DFT results

Cd4GeSe6 (Cc) was studied in the study of doping limits (r²SCAN+rVV10, against HSE06's band edges), where its EC − EF at the n-type doping limit equals -0.22 eV, its p-type pinning level E_pin − E_VBM equals 0.39 eV and its lower of the n-type and p-type doping limits equals -0.22 eV.
Bi7MnV8O32 (P1) was studied in DFT (r2SCAN), where its density equals 6.33 g cm⁻³, its E_hull (compound itself excluded from the hull) equals 31 meV atom⁻¹ and its cohesive energy per atom equals 5.19 eV per atom.
Within DFT (r2SCAN), the (010) facet of PbMg7Cd24Te32 (Fmm2) is found to have an E_surf of 0.27 J/m^2.
Within DFT (r2SCAN), Cd3Re(H2PO3)8·4H2O (P1) is found to have a calculated bandgap of 1.16 eV.
BaRu3O9 (P2_1/m) was studied in DFT (r2SCAN), where its ΔHf equals -1.34 eV per atom.
Within RPBE, the (110) facet of RuGe2 (C2/m) is found to have an electron work function of 4.45 eV.
The (110) facet of TaPd2 (Immm) (slab: large) was studied in BEEF-vdW, on RPBE's structures, where its O adsorption energy (BEEF-vdW) equals -1.43 eV.
La4BrCl3 (I4/mmm) was studied in r²SCAN+rVV10, where its volume per atom equals 25.4 Å³ per atom.
Within DFT (r2SCAN), the (001) facet of Ca16MnSi7O32 (P1) is found to have an E_surf of 0.98 J/m^2.
Within DFT (r2SCAN), the (001) surface of Rb16CuHg7F32 (Pmmm) is found to have an E_surf of 0.21 J/m^2.
Within DFT (r2SCAN), the (201) facet of Y2Rh2In (P4/mbm) (slab: large) is found to have a DFT-r2SCAN adsorption energy of atomic oxygen of -1.838 eV.
Within DFT (r2SCAN), the (001) facet of CeSnOS2 (P4/nmm) is found to have an E_surf of 0.16 J/m^2.
Zn7Sb2O12 (C2/c) was studied in DFT (r2SCAN), where its bulk modulus K equals 156 GPa.
Within r²SCANh, Ca8Mg8(NO4)(AsO4)7F8 (C2) is found to have a volume per atom of 11.8 Å³ per atom.
Within DFT (r2SCAN), the (102) facet of BaZnPF (P4/nmm) is found to have an E_vac − E_VBM of 3.46 eV.
The (111) facet of Ag3Ge5P6 (I-43m) was studied in DFT (r2SCAN) (remark: may be polar), where its E_surf equals 0.91 J/m^2.
Within DFT (r2SCAN), SmBi2O4Cl (P4/mmm) is found to have a modulus of rigidity of 37 GPa and a Young's modulus of 96 GPa.
The (101) surface of Ca16TiGe15N32 (I-4) was studied in DFT (r2SCAN), where its E_surf equals 1.65 J/m^2.
Within DFT (r2SCAN), Sc2PtSi3 (Fmmm) is found to have a calculated bandgap of 0.00 eV.
Within DFT (r2SCAN), TbDy2Pd (Pnma) is found to have a modulus of rigidity of 17 GPa and a Young's modulus of 47 GPa.
Within DFT (r2SCAN), Zr2BeSi (P2_1/m) is found to have a net spin moment of 0.00 μ_B/atom.
Within hybrid DFT (HSE06), Sr3Pd2Cu (Pnma) is found to have a calculated bandgap of 0.00 eV.
Interstitial Cl in Hf2GaC (P63/mmc) was studied in DFT (r2SCAN) (remark: with one Ga atom pushed out of its site, with the framework broken), where its single-atom chlorine binding energy in the host equals 0.84 eV.
Ni on In's site in InGa4Sb5 (R3m) was studied in r²SCAN+rVV10, against HSE06's band edges, where its acceptor CTL w.r.t. VBM equals 0.10 eV and its depth ΔE of the deepest defect level from the closer of Ec and Ev equals 0.10 eV.
ZnBeSi2N4 (I-4) was studied in DFT (r2SCAN), where its density equals 4.17 g cm⁻³, its E_hull (compound itself excluded from the hull) equals 51 meV atom⁻¹ and its cohesive energy per atom equals 5.34 eV per atom.
Within the RPA on the spins' coupling (on r²SCAN+U's orbitals), RbCuMnSe2 (I-4m2) is found to have a RPA energy gain of ferromagnetic over antiparallel alignment of -75 meV per magnetic atom and a single-anion-mediated magnetic coupling from the RPA of -18.9 meV.
Within r²SCAN+rVV10, CoB (Cmcm) (treated as non-magnetic) is found to have a volume per atom of 7.6 Å³ per atom. Experimentally, CoB (Pnma) has a volume of 7.86 Å³/atom (diffraction).
Within r²SCAN+U, Ca4Ti3O10 (Pbca) is found to have a density of 3.87 g cm⁻³ and an E_hull (compound itself excluded from the hull) of 6 meV atom⁻¹.
Within hybrid DFT (HSE06), Ag8Cd15Al8ReO32 (P1) is found to have a calculated bandgap of 0.21 eV.
InSnTe (R-3m) was studied in DFT (r2SCAN), where its density equals 5.37 g cm⁻³, its E_hull (compound itself excluded from the hull) equals 14 meV atom⁻¹ and its cohesive energy per atom equals 2.93 eV per atom.
Within DFT (r2SCAN), a neutral O vacancy in MgSi(BO3)2 (R-3) is found to have a change in net spin moment caused by a single vacancy of 0.00 Bohr magnetons.
The (221) facet of NdPt3 (Pm-3m) was studied in DFT (r2SCAN), where its electron work function equals 4.11 eV.